Computed values

Formula & Symmetry & Case & Method & Computed band gap [eV] & experiment \\
\hline
monoclinic Y$_{6}$NiGa$_{3}$Ge$_{2}$ & P2$_{1}$/m, No. 11 & - & r²SCAN & 0.0 & - \\
triclinic Tl$_{9}$BiHTe$_{6}$ & P1, No. 1 & spin-paired calculation & r²SCAN & 0.0 & - \\
trigonal barium borophosphate & P3$_{2}$21, No. 154 & - & r2SCAN+rVV10 & 6.4 & - \\
monoclinic Zn$_{7}$Ge(SH)$_{12}$F$_{4}$ & C2, No. 5 & - & HSE & 4.6 & - \\
Sr2BeMnO5 & Imma & - & HSE & 1.6 & - \\
monoclinic GeSi$_{4}$H$_{2}$Br & C2/m, No. 12 & - & r2SCAN+rVV10 & 1.5 & - \\
RaMg2Sb2 & P-3m1 & - & HSE & 1.4 & - \\
rhombohedral Cd$_{3}$Hf$_{5}$O$_{13}$ & R$\bar{3}$, No. 148 & - & HSE & 4.2 & - \\
tetragonal MgHfN$_{2}$ & I4$_{1}$/amd, No. 141 & - & DD-RSH-CAM with spin-orbit coupling & 1.9 & - \\
Na4RuP4H2 & P4/mnc & - & r²SCAN & 0.0 & - \\
rhombohedral AgZn$_{3}$ScO$_{5}$ & R3m, No. 160 & - & HSE & 2.6 & - \\
monoclinic Li$_{2}$Mg$_{3}$BeIn$_{2}$Te$_{8}$ & C2, No. 5 & - & HSE & 2.6 & - \\
tetragonal LiIn$_{2}$AsSe$_{2}$ & I$\bar{4}$m2, No. 119 & - & DD-r2SCANH with spin-orbit coupling & 1.6 & - \\
cubic ordered Hf$_{0.75}$Ti$_{0.25}$C & Pm$\bar{3}$m, No. 221 & - & r²SCAN & 0.0 & - \\
orthorhombic BeAl$_{2}$SiO$_{6}$ & Pna2$_{1}$, No. 33 & - & HSE & 8.0 & - \\
tetragonal YBiO$_{4}$ & I4$_{1}$/amd, No. 141 & - & HSE & 2.5 & - \\
BaMg2Sb2 & P-3m1 & - & HSE & 1.4 & - \\
trigonal Ta$_{4}$Ag$_{3}$Al$_{4}$C$_{2}$ & P$\bar{3}$m1, No. 164 & - & r²SCAN & 0.0 & - \\
orthorhombic NiTi$_{11}$O$_{24}$ & Immm, No. 71 & - & r2SCANh & 1.2 & - \\
thortveitite (scandium disilicate) & - & - & HSE & 6.4 & - \\
In4SnSe2S6 & Cm & - & HSE & 1.1 & - \\
tetragonal In$_{2}$Se$_{2}$S & I4$_{1}$/amd, No. 141 & - & r2SCAN+rVV10 & 1.1 & - \\
rhombohedral Ga$_{5}$Al$_{3}$GeO$_{14}$ & R3, No. 146 & - & DD-r2SCANH with spin-orbit coupling & 6.7 & - \\
monoclinic Sr$_{3}$Fe$_{2}$MoO$_{9}$ & C2/m, No. 12 & - & r2SCAN+U & 1.5 & - \\
tetragonal Cs$_{4}$MgAl$_{3}$Si$_{4}$ & P$\bar{4}$2m, No. 111 & - & r²SCAN & 0.0 & - \\
tetragonal Ag$_{2}$MgSnTe$_{4}$ & I$\bar{4}$2m, No. 121 & - & HSE & 0.8 & - \\
triclinic Ag$_{2}$CuAsO$_{4}$ & P1, No. 1 & - & HSE & 1.1 & - \\
monoclinic Ba$_{8}$Ca$_{8}$Mg$_{7}$SiP$_{16}$ & Pm, No. 6 & - & LAK & 0.0 & - \\
BaLu2O4 & Cmcm & - & HSE & 4.4 & - \\
Ba3Zr2Se2S5 & P42/mnm & - & HSE & 1.4 & - \\
rhombohedral GaAlO$_{3}$ & R3c, No. 161 & - & HSE06 with spin-orbit coupling & 5.9 & GaAlO3 (alloy, R-3c): band gap = 6.45 eV (film, XPS energy-loss onset) \\
rhombohedral Ni$_{6}$Nb$_{2}$Mo$_{2}$O$_{17}$ & R32, No. 155 & - & r2SCAN+U+rVV10 & 3.0 & - \\